crystal & symmetry & case & theory & remark & result & lab value \\
\hline
orthorhombic ordered Zr$_{0.5}$Ti$_{0.5}$Ge & Pmn2$_1$ & - & PW91 & - & density of states within about 0.2 eV of the Fermi level 0.301 states/eV per atom & - \\
Sn3SeTe2 & P-3m1 & - & r²SCAN & - & volume 30.5 Å³ per atom & - \\
monoclinic TiSi$_2$O$_6$ & C2 & biaxially strained by -0.5% in the (100) plane & PBEsol & - & static dielectric constant 5.6 & - \\
trigonal Sn$_2$C$_3$Si$_3$ & P3m1 & P = 2 GPa & MACE-MPA-0 (machine-learned potential) & - & volume 15.7 Å³ per atom & - \\
orthorhombic LiMnO$_2$ & Fddd & biaxially strained by -1.5% in the (001) plane & PBEsol & - & volume 8.9 Å³ per atom & unstrained LiMnO2 (Pmmn): volume = 9.17 Å³/atom (diffraction) \\
cubic Fe$_3$Pt & Pm$\bar{3}$m & - & PBE & doubtful & density of states within about 0.2 eV of the Fermi level 1.474 states/eV per atom; mean Fermi velocity 3.701 10⁵ m/s & - \\
orthorhombic ordered InP$_{0.75}$As$_{0.25}$ & Amm2 & -2% axial strain in the [001] direction & MACE-MPA-0 (machine-learned potential) & - & energy relative to the unstrained cell 1.494 meV/atom; uniaxial stress, positive in tension -0.838 GPa & - \\
orthorhombic Pb$_2$InNbO$_6$ & Pmm2 & - & r2SCAN+rVV10 & doubtful: it includes the strain energy of another functional's geometry & formation energy -2.03 eV per atom & - \\